Simulation summary

Crystal  Space group  Theory  Remark  Cell volume per atom [Å³ per atom]  measured
2H-ScCuO2  -  r2SCAN+D3(BJ)-ATM  -  12.6  volume 12.78 Å³/atom (200 K, diffraction)
monoclinic Se2O  C2, No. 5  r2SCAN+D3(BJ)  doubtful: it relaxed to a cell whose proportions differ from the given one's by over 8%  20.1  -
orthorhombic CoSnPb  Ima2, No. 46  LDA  -  18.5  -
rhombohedral CdHgZn5S7  R3m, No. 160  r2SCAN  -  21.2  -
Zr3Zn2Sn  P4/mmm  PET-OMAD-S (machine-learned potential)  -  19.0  -
orthorhombic Sr2Ag2PAs  Amm2, No. 38  r2SCAN  -  24.1  -
trigonal NbWSiC3  P3m1, No. 156  PBEsol  -  12.2  -
tetragonal MgAg2SnS4  I-42m, No. 121  SevenNet-l3i5 (machine-learned potential)  -  24.6  -